DFT results

Calculations on C substituting for N (site 7 of 7) in V2W5N7 [Amm2] (7.14% C) with r2SCAN+SOC yield a D(E) averaged from about 0.4 eV below to about 0.4 eV above E_F of 0.462 states/eV per atom.

Calculations on a W dopant on a Hf site (W_Hf) in C15 V₂Hf [Fd3̄m] (with 12.5% tungsten) with DFT-r2SCAN yield a D(E) averaged from about 0.4 eV below to about 0.4 eV above E_F of 1.871 states/eV per atom.

With DFT-r2SCAN, we obtain for a neutral Ga-on-Sc antisite in ScInGa2Se6 [P-3m1] (40-atom cell) a D(E) averaged from about 0.4 eV below to about 0.4 eV above E_F of 0.253 states/eV per atom.

Calculations on F substituting for H (14-fold site) in La2H5 [I41/amd] (5% F) with WC yield a D(E) averaged from about 0.4 eV below to about 0.4 eV above E_F of 0.179 states/eV per atom.

With r2SCAN+D3(BJ), we obtain for ZrHfS₃Te [P3m1] (remark: doubtful) a D(E) averaged from about 0.4 eV below to about 0.4 eV above E_F of 0.141 states/eV per atom.

Calculations on a neutral Li antisite on the Rh site (LiRh) (14-fold site) in BiRh₄ZrLi₂ [R3̄m] (32-site supercell) with DFT-PBEsol yield a D(E) averaged from about 0.4 eV below to about 0.4 eV above E_F of 0.385 states/eV per atom.

With DFT-PBEsol, we obtain for LiMnAs [P4/nmm] (remark: not the ground state) a D(E) averaged from about 0.4 eV below to about 0.4 eV above E_F of 0.623 states/eV per atom, a spin polarisation of the electronic states near the Fermi level of -26.38 % and a largest local spin magnetic moment μ_spin of 1.686 μB. As measured, LiMnAs (tetragonal, antiferromagnetic, P4/nmm) has an ordered moment of 3.72 μB (for Mn, 1.6 K, neutron powder diffraction).

With DFT-PBE, we obtain for a neutral vanadium antisite on the Re site in TaRe₂VO₈ [Cmmm] (24-site supercell) (remark: doubtful) a D(E) averaged from about 0.4 eV below to about 0.4 eV above E_F of 0.388 states/eV per atom, a spin polarisation of the electronic states near the Fermi level of 13.64 %, a net spin magnetisation per cell of 2.186 μB and a largest local spin magnetic moment μ_spin of 1.279 μB.

With DFT-PBE, we obtain for a Si dopant on a C site (SiC) (site 3 of 3) in Nb₄Ta₂C₃N₃ [P3m1] (with 11.1% silicon) a D(E) averaged from about 0.4 eV below to about 0.4 eV above E_F of 0.382 states/eV per atom.

Calculations on MoW₃Te₇Se [Pm] with optB86b-vdW yield a D(E) averaged from about 0.4 eV below to about 0.4 eV above E_F of 0.305 states/eV per atom.

Calculations on LaSn2Pb [P4/mmm] with WC (remark: doubtful: the average over energy may be far from the value at the Fermi level itself, and can even change the other way) yield a D(E) averaged from about 0.4 eV below to about 0.4 eV above E_F of 0.604 states/eV per atom.

Calculations on Ir with AM05 yield a D(E) averaged from about 0.4 eV below to about 0.4 eV above E_F of 0.978 states/eV per atom.

With DFT-r2SCAN, we obtain for cubic PdSe₂ a D(E) averaged from about 0.4 eV below to about 0.4 eV above E_F of 0.542 states/eV per atom.

With DFT-r2SCAN, we obtain for Ti₈Si₅Ge₃ [P2/m] a D(E) averaged from about 0.4 eV below to about 0.4 eV above E_F of 0.527 states/eV per atom.

Calculations on Ga₄P₃N [P4̄3m] with DFT-PBEsol yield a D(E) averaged from about 0.4 eV below to about 0.4 eV above E_F of 0.045 states/eV per atom.

With DFT-PBEsol, we obtain for LaAu2Si2 [I4/mmm] (under -1% of biaxial strain in the (001) plane) a D(E) averaged from about 0.4 eV below to about 0.4 eV above E_F of 0.265 states/eV per atom.

With DFT-r2SCAN, we obtain for a neutral Y vacancy (VY) in In₃YN₄ [Pm3̄m] (32-site supercell) a D(E) averaged from about 0.4 eV below to about 0.4 eV above E_F of 0.561 states/eV per atom.

Calculations on Fe substituting for Ni in NiCu3 [Fm-3m] (1 in 8) with DFT-PBE yield a D(E) averaged from about 0.4 eV below to about 0.4 eV above E_F of 0.574 states/eV per atom, a spin polarisation of the electronic states near the Fermi level of -11.24 %, a net spin magnetisation per cell of 2.283 μB and a largest local spin magnetic moment μ_spin of 2.726 μB.

With DFT-PBEsol, we obtain for an Al dopant on a Fe site (AlFe) (site 1 of 2) in Ni₅Fe₂Mn [Cmmm] (with 25% aluminum) a D(E) averaged from about 0.4 eV below to about 0.4 eV above E_F of 0.969 states/eV per atom, a spin polarisation of the electronic states near the Fermi level of -17.80 %, a net spin magnetisation per cell of 18.24 μB and a largest local spin magnetic moment μ_spin of 2.796 μB.

With MS2, we obtain for a neutral Sn vacancy (VSn) in SnLiSc [F4̄3m] (24-site supercell) a D(E) averaged from about 0.4 eV below to about 0.4 eV above E_F of 0.371 states/eV per atom.

With r2SCAN+SOC, we obtain for Pt2SSe3 [P3m1] a D(E) averaged from about 0.4 eV below to about 0.4 eV above E_F of 0.185 states/eV per atom.

With DFT-r2SCAN, we obtain for NaCuAs [P63/mmc] (remark: doubtful) a D(E) averaged from about 0.4 eV below to about 0.4 eV above E_F of 0.533 states/eV per atom.

With r2SCAN+D3(BJ), we obtain for a neutral Nb-on-Mo antisite (next to 3 S and 3 Se) in NbMo3S4Se4 [Pm] (24-atom cell) a D(E) averaged from about 0.4 eV below to about 0.4 eV above E_F of 0.327 states/eV per atom.

Calculations on Pt₄Se₅Te₃ [P3m1] with DFT-r2SCAN yield a D(E) averaged from about 0.4 eV below to about 0.4 eV above E_F of 0.285 states/eV per atom.

With DFT (LDA), we obtain for InTi₂N MAX phase a D(E) averaged from about 0.4 eV below to about 0.4 eV above E_F of 0.519 states/eV per atom.

Calculations on a neutral Ta-on-Nb antisite in TaNbAsP [Imm2] (36-atom cell) with vdW-DF-cx yield a D(E) averaged from about 0.4 eV below to about 0.4 eV above E_F of 0.227 states/eV per atom.

With PBE+D3(BJ), we obtain for a two-dimensional crystal of ZnSiS₃ a D(E) averaged from about 0.4 eV below to about 0.4 eV above E_F of 0.237 states/eV per atom.

With DFT (LDA), we obtain for Sn₂SiGe₇ [Cm] a D(E) averaged from about 0.4 eV below to about 0.4 eV above E_F of 0.051 states/eV per atom.

Calculations on Mg3Sn [Pm-3m] with DFT-PBEsol (remark: doubtful) yield a D(E) averaged from about 0.4 eV below to about 0.4 eV above E_F of 0.433 states/eV per atom.

Calculations on a Sn dopant on an Al site (SnAl) (next to 6 Ni) in Al₆CuNi₂Pt [P3m1] (on 1 of 18 sublattice sites) with r2SCAN+rVV10 yield a D(E) averaged from about 0.4 eV below to about 0.4 eV above E_F of 0.198 states/eV per atom.

Calculations on Sn₂Au₃Ni₃ [R3̄m] with DFT-PBEsol yield a D(E) averaged from about 0.4 eV below to about 0.4 eV above E_F of 0.484 states/eV per atom.

With DFT-PBEsol, we obtain for a two-dimensional crystal of SnGeTe₃Se a D(E) averaged from about 0.4 eV below to about 0.4 eV above E_F of 0.523 states/eV per atom and a mixing enthalpy ΔH_mix with respect to SnGeSe₄ and SnGeTe₄ in the same 2D structure of 16.12 meV atom⁻¹.